Calculated properties

GaAl5SbAs5 (P3m1) (-4.5% biaxial strain in the (0001) plane, other dimensions held) was studied in TPSSh, where its calculated band gap equals 0.66 eV.

Within HSE06, CaPd2AsP3 (Imm2) is found to have a calculated band gap of 0.00 eV.

Within r²SCAN, monoclinic CaC$_{2}$ (C2/c) (at the lattice parameters of SrC$_{2}$) is found to have a calculated band gap of 2.84 eV.

FLuO3Se (P21/m) (on the lattice of InSeO3F) was studied in r2SCAN+rVV10, where its calculated band gap equals 3.84 eV.

Within SCAN, KLaTi2O6 (P4/mmm) is found to have a calculated band gap of 2.26 eV.

monoclinic SnCdCu$_{2}$S$_{2}$Se$_{2}$ (C2) ((001) plane strained biaxially by +1.5%) was studied in M06-2X, where its calculated band gap equals 3.60 eV.

Within LDA, tetragonal F (I4/m) is found to have a calculated band gap of 2.81 eV.

Within PBEsol, monoclinic SnPb$_{5}$S$_{2}$Te$_{4}$ (Pm) ((100) plane strained biaxially by -2.4%) is found to have a calculated band gap of 0.15 eV.

Sc2RuNi (P4/mmm) (at 5 GPa) was studied in HSE06, where its calculated band gap equals 0.00 eV.

Within HSE06, tetragonal MgB$_{2}$GeN$_{4}$ (I-42m) is found to have a calculated band gap of 4.51 eV.

Measurements on GaLaO3 (Pnma) find a band gap of 4.4 eV. Within HSE06, rhombohedral perovskite GaLaO$_{3}$ is found to have a calculated band gap of 5.50 eV.

In the lab, unstrained BeO (P63mc) shows a band gap of 10.4 eV. wurtzite BeO (P6$_{3}$mc) (+1.5% (11-20) biaxial strain, out-of-plane dimension fixed) was studied in PBE0, where its calculated band gap equals 9.93 eV.

Within Hartree-Fock, triclinic CdMgSi$_{2}$Sb$_{3}$As (P1) is found to have a calculated band gap of 6.30 eV.

TiTaGe2 (Pmmm) was studied in HISS, where its calculated band gap equals 0.00 eV.

Within MS-B86bl, rhombohedral ordered PbS$_{0.25}$Se$_{0.75}$ (R-3m) is found to have a calculated band gap of 0.36 eV.

Within v2-sregTM, trigonal GaCu$_{2}$ScO$_{4}$ (P-3m1) is found to have a calculated band gap of 1.18 eV.